Within PET-OMat-S (machine-learned potential), LaMn₁₂ intermetallic (space group I4/mmm) is found to have a heat of formation of 0.01 eV/atom.
Within OFR2, TiS2 (space group C2/m) (remark: doubtful: it includes the strain energy of another functional's geometry) is found to have a heat of formation of -1.47 eV/atom. In the lab, TiS2 (P-3m1) shows a formation enthalpy of -407 kJ/mol (powder, thermochemical tables of Kubaschewski et al.).
Within PET-MAD-S 1.6 (machine-learned potential), CsZn₄N₂As (space group P4/mmm) is found to have a heat of formation of -0.07 eV/atom.
YCuGa (space group C2/m) was studied in SevenNet-0 (machine-learned potential), where its heat of formation equals -0.52 eV/atom.